Computed values

compound  space group  system  theory  result  experiment
RbCdAs  P4/nmm  -  G₀W₀@r2SCAN (with r2SCAN's spin-orbit coupling added)  calculated min. direct gap (G0W0, incl. SOC) 0.96 eV; calculated G0W0+SOC direct–fundamental gap difference 0.07 eV  -
WTe3O12  P-1  -  r2SCANh  enthalpy of formation -1.2 eV per atom  -
SrCa2CdO4  R-3m  -  HSE06 with spin-orbit coupling where it matters, at 300 K  density of states effective mass for electrons m_de with the HSE06 hybrid functional 0.50 mₑ  -
CsAgHfTe3  Cmcm  -  r2SCAN+rVV10  mass per unit volume 6.75 g cm⁻³; energy above the convex hull of competing phases 39 meV atom⁻¹; E_coh 3.91 eV per atom; DOS at E_F 0.02 per eV per atom  -
ThTa26C27  Fm-3m  -  r²SCAN  cell volume per atom 11 A^3/atom  -
monoclinic TiO  C2/m  (010) surface, on: cation  r2SCAN+U  E_ads(H) on a metal or metalloid ion -0.60 eV; E_ads(O) on a metal or metalloid ion -2.71 eV; adsorption energy of H on a metal or metalloid ion less that of O 2.10 eV  -
V2Mo2O11  Pmmn  (100) surface  r2SCAN+rVV10  electron affinity (semilocal DFT) 7.15 eV; ionization energy (IE) calculated with a semilocal XC functional 8.81 eV  -
DyUO4  Fd-3m  (110) surface  r²SCAN  E_surf 1.1 J m⁻²  -
BaCd2BeO4  I-42m  (102) surface  r²SCAN  valence band maximum below the vacuum level 4.6 eV  -
SrCu2SiSe4  C2  -  r2SCANh  enthalpy of formation -0.9 eV per atom  -
Hg3ZnS4  I-42m  (110) surface  r²SCAN  E_surf 0.3 J m⁻²  -
α-bismuth tetratitanate  -  -  r²SCAN  cell volume per atom 12 A^3/atom  volume 12.19 Å³/atom (diffraction)